DFT results

Na3AuTe2 [Ibam]
functional: r2SCAN+rVV10
mean atomic volume: 30.7 Å³/atom

AuGaS3 [Pmma]
functional: HSE06+D3
calculated electronic band gap: 0.86 eV

As4Te5I2 [R-3m]
functional: r2SCAN+D4
m*_DOS,e: 1.74 m_0
minimum energy separation to the next conduction band for states near the CBM: 0.00 eV
lightest principal electron mass: 0.32 m_0
heaviest principal electron mass: 0.96 m_0
vertical energy gap from the conduction band edge to the next band up: 0.42 eV
hole DOS mass: 3.20 m_0

Mn2Ga2S5 [P-3m1]
functional: HSE06
calculated min. direct gap: 1.79 eV
experimental value: smallest direct gap = 1.92 eV (powder, diffuse reflectance)